DFT results

Calculations on Rb2CaBr4 in I4/mmm with r2SCAN yield a volume of 39 Å^3/atom. With PBEsol, we obtain for TaW2Ru in Fm-3m a volume of 16 Å^3/atom. With r2SCAN+D3(BJ), we obtain for Sb4S3 in R-3m (-1.5% (0001) biaxial strain) a volume of 26 Å^3/atom. With AM05, we obtain for Ta2TiSiC4 in P3m1 a volume of 13 Å^3/atom. Calculations on KSrSiO3F in P-6m2 with LDA yield a volume of 17 Å^3/atom. With LDA, we obtain for C8H6CrO4 in P-1 a volume of 10 Å^3/atom. As measured, it has a volume of 11.65 Å³/atom (137 K, diffraction). Calculations on VFeCoNi in Pmmm with PBEsol (remark: doubtful) yield a volume of 11 Å^3/atom. With PBEsol, we obtain for SnTiBr6 in Fm-3m a volume of 39 Å^3/atom. Calculations on chalcopyrite ZnSiAs2 in I-42d (+3.6% uniaxial strain along [001]) with HSE06 yield a volume of 22 Å^3/atom. Calculations on Mn3Pd4In in I4/mmm with MACE-MPA-0 (machine-learned potential) (remark: not the ground state) yield a volume of 16 Å^3/atom. Calculations on Ca2IrNi3P4 in P-4m2 (16 GPa) with PET-OMat-S (machine-learned potential) yield a volume of 14 Å^3/atom. Calculations on Nb4RhCu in Cmmm with r2SCAN-L yield a volume of 17 Å^3/atom.